DFT results

vdW-DF-C09 gives Ba<sub>2</sub>Zn<sub>7</sub>Ga [P-4m2] (remark: doubtful: it includes the strain energy of another functional's geometry) a formation enthalpy of -0.19 eV atom⁻¹. PBEsol predicts that Zr<sub>6</sub>N<sub>6</sub>TeS<sub>2</sub> [P-31m] has a shear modulus (VRH average) of 80.25 GPa, an E<sub>Hill</sub> of 206.2 GPa, an elastic modulus C<sub>11</sub> of 268.3 GPa, an elastic modulus C<sub>12</sub> of 136.2 GPa and an elastic modulus C<sub>13</sub> of 95.20 GPa. LDA gives ScAgHfS<sub>4</sub> [Imma] (constrained to the ScAgHfSe<sub>4</sub> lattice) a theoretical minimum direct band gap of 0.869 eV. r2SCAN gives blue gold (AuIn<sub>2</sub>) (under +1.8% shear between [001] and [110]) (remark: doubtful: the k-mesh, or the interpolation on it, may be too coarse) a density of states within about 0.2 eV of the Fermi energy of 0.332 states/eV per atom and a mean Fermi velocity ⟨v<sub>F</sub>⟩ of 11.99 10⁵ m/s. LDA predicts that Pb<sub>3</sub>WO<sub>6</sub> [Fm-3m] (at a pressure of 1.5 GPa) has a cell volume per atom of 15.1 Å³/atom. v2-sregTM predicts that TiCo<sub>7</sub> [P-6m2] (biaxially strained by +1.5% in the (0001) plane) (remark: doubtful) has a density of states within about 0.2 eV of the Fermi energy of 1.037 states/eV per atom, a degree of spin polarisation around E<sub>F</sub> of -64.70 % and a highest spin moment of any atom of 1.653 μ_B. SevenNet-l3i5 (machine-learned potential) predicts that double perovskite Ba<sub>2</sub>NiWO<sub>6</sub> has a bulk modulus of 136 GPa. r2SCAN predicts that ScPb<sub>2</sub>VO<sub>6</sub> [P4/mmm] has a density of states within about 0.2 eV of the Fermi energy of 0.033 states/eV per atom. HSE06+D3(BJ) predicts that In2S2Te [R3m] (-0.75% uniaxial strain along [0001]) has a density of states within about 0.2 eV of the Fermi energy of 0.164 states/eV per atom. r2SCAN predicts that BeHgGe2As4 [Ama2] has a cell volume per atom of 22.5 Å³/atom. PET-OMAD-S (machine-learned potential) gives ordered Ta<sub>1.5</sub>Nb<sub>0.5</sub>O<sub>3</sub> [P-1] (-1.2% [100] uniaxial strain) a strain energy of 1.585 meV/atom and a longitudinal stress in uniaxial tension (+) or compression (−) of -3.038 GPa. r2SCAN+D3(BJ) gives C<sub>16</sub>H<sub>22</sub>O<sub>8</sub> [P-1] (at a pressure of 1 GPa) (remark: without LO-TO splitting) a top zone-centre optical mode of 3172 cm⁻¹. r2SCAN gives CuAg<sub>2</sub>NbS<sub>3</sub>Te [Cc] a cell volume per atom of 26.0 Å³/atom. PBEsol gives MgCd<sub>2</sub>Cu<sub>2</sub>O<sub>5</sub> [Cm] (remark: not the ground state) a cell volume per atom of 12.5 Å³/atom. PET-OMAD-S (machine-learned potential) gives Ag<sub>5</sub>Si<sub>3</sub> [C2/m] a shear modulus (VRH average) of 26.74 GPa, an E<sub>Hill</sub> of 73.78 GPa, a Voigt-Reuss-Hill Poisson ratio ν<sub>VRH</sub> of 0.380, a longitudinal sound speed in the polycrystalline material of 4.208 km/s, a transverse elastic wave velocity in the polycrystal of 1.854 km/s and a θ<sub>D</sub> from the mean sound velocity of 244.1 K. r2SCAN predicts that Mg<sub>3</sub>Ag<sub>2</sub>P<sub>2</sub>S [P4/mmm] has a formation enthalpy of -0.56 eV atom⁻¹. PET-OMat-S (machine-learned potential) gives WMn<sub>2</sub>Zn [P4/mmm] an elastic modulus C<sub>44</sub> of 92.60 GPa, a Voigt-Reuss-Hill Poisson ratio ν<sub>VRH</sub> of 0.221, a longitudinal sound speed in the polycrystalline material of 4.405 km/s, a transverse elastic wave velocity in the polycrystal of 2.636 km/s and a θ<sub>D</sub> from the mean sound velocity of 367.3 K. PBEsol predicts that CsCrS<sub>2</sub>O<sub>8</sub> [P-3] has a cell volume per atom of 14.8 Å³/atom. PBEsol predicts that Cd<sub>3</sub>SSe<sub>2</sub> [P3m1] (+1.2% [0001] uniaxial strain) has a cell volume per atom of 27.0 Å³/atom. mBEEF predicts that Sr<sub>3</sub>Pb<sub>3</sub>N<sub>2</sub>Bi<sub>2</sub> [P-3m1] (at a pressure of 1 GPa) has a cell volume per atom of 27.5 Å³/atom. Experiment gives ThCr2Ge2 (I4/mmm) at ambient pressure a = 4.11, c = 10.83 Å (powder X-ray diffraction). PBEsol gives ThCr<sub>2</sub>Ge<sub>2</sub> [I4/mmm] (at a pressure of 2.5 GPa) an a of 4.065 Å, a c lattice constant of 10.54 Å, a crystallographic density D<sub>x</sub> of 9.174 g/cc, a mean nearest-neighbour distance of 2.591 Å, a smallest first-neighbour distance of chromium of 2.454 Å and a distance from Cr to its farthest first-shell neighbor of 2.454 Å. LDA gives Ga<sub>3</sub>Al<sub>3</sub>As<sub>2</sub>Sb<sub>4</sub> [P3m1] (remark: doubtful: it includes the strain energy of another functional's geometry) a formation enthalpy of -0.16 eV atom⁻¹. SevenNet-l3i5 (machine-learned potential) gives CsRbNbCl4Br2 [I-4m2] (-3% uniaxial strain along [001]) a strain energy of 0.605 meV/atom and a longitudinal stress in uniaxial tension (+) or compression (−) of -0.183 GPa. optB88-vdW gives Ru2CuAl3 [P4/mmm] a formation enthalpy of -0.55 eV atom⁻¹.